First-principles data

We ran BLYP on Ni₂TaAl in Fm-3m and found that its ΔEf is -0.46 eV/atom.
We ran r²SCAN on K4Nb6O17 in Pna21 and found that its ΔEf is -2.82 eV/atom.
When α-FeP4 in P21/c is calculated with PBEsol, the ΔEf is -0.49 eV/atom.
When Ruddlesden-Popper distrontium titanate in I4/mmm is calculated with SCAN, the ΔEf is -3.37 eV/atom. As measured, Sr2TiO4 (I4/mmm) has a formation enthalpy of -2288 kJ/mol (298 K, Kubaschewski's thermochemical tables).
When dithallium trioxide (Tl₂O₃) in Ia-3 is calculated with LAK, the ΔEf is -0.75 eV/atom. Measurements on it find a formation enthalpy of -0.8092 eV/atom (cubic, 298 K).
When spinel iron(II) orthogermanate is calculated with PBE0, the ΔEf is -1.70 eV/atom.
We ran LAK on CrBr3 in R-3 and found that its ΔEf is -1.09 eV/atom. In the lab, CrBr3 (R-3) shows a formation enthalpy of -427 kJ/mol (298 K).
When antifluorite disodium selenide in Fm-3m is calculated with vdW-DF3-opt2, the ΔEf is -1.08 eV/atom. Experimentally, it has a formation enthalpy of -343 kJ/mol (cubic, 298 K).
When HfAu3 in Pmmn is calculated with AM05, the ΔEf is -0.52 eV/atom.
When antimony sulfide bromide (SbSBr) in Pnma is calculated with LDA, the ΔEf is -0.47 eV/atom.
When beryllium hexaaluminate (BeAl₆O₁₀) in P2₁/c is calculated with PET-OMat (a learned potential that was trained on PBE), at its own relaxed structure and not DFT's, the ΔEf is -2.99 eV/atom. In the lab, BeAl6O10 (phase not stated) shows a formation enthalpy of -5619.1 kJ/mol (298 K).
When B20 PtAl is calculated with vdW-DF2, the ΔEf is -0.99 eV/atom. In experiments on it, the formation enthalpy is -47.95 kcal/mol (298 K).
When orthoferrosilite (iron(II) metasilicate) is calculated with PBE, the ΔEf is -2.00 eV/atom. Measurements on it find a formation enthalpy of -2390.4 kJ/mol for Fe2Si2O6 (ferrosilite, 298 K).
When α-TiPd is calculated with rVV10, the ΔEf is -0.51 eV/atom.
When cubic GaV₄Se₈ is calculated with r²SCAN+rVV10, the ΔEf is -0.93 eV/atom.
We ran vdW-DF2 on C15 LaRu₂ and found that its ΔEf is -0.22 eV/atom.
We ran optB86b-vdW on thallium arsenic selenide (Tl₃AsSe₃) in R3m and found that its ΔEf is -0.30 eV/atom.
We ran r²SCAN on Nb₄AlC₃ in P6₃/mmc and found that its ΔEf is -0.65 eV/atom.
When palladium monoselenide (PdSe) in P4₂/mbc is calculated with SCAN, the ΔEf is -0.38 eV/atom.
We ran AM05 on HoRh2 in Fd-3m and found that its ΔEf is -0.73 eV/atom.
We ran rev-vdW-DF2 on PrH2 in Fm-3m and found that its ΔEf is -0.65 eV/atom. When it is measured, the formation enthalpy is -49.7 kcal/mol (dissociation pressure).
We ran PBE+D3 on cubic dilithium sulfide and found that its ΔEf is -1.45 eV/atom. As measured, it has a formation enthalpy of -441.4 kJ/mol (298.15 K).
When Cu2SnS3 in Cc is calculated with PBE, the ΔEf is -0.33 eV/atom. As measured, it has a formation enthalpy of -263.8 kJ/mol, or -0.4557 eV/atom (powder, measured enthalpy of 2CuS + SnS reaction).
When CdI2-type titanium(II) chloride is calculated with PBEsol, the ΔEf is -1.55 eV/atom. Experimentally, it has a formation enthalpy of -513.8 kJ/mol (298 K).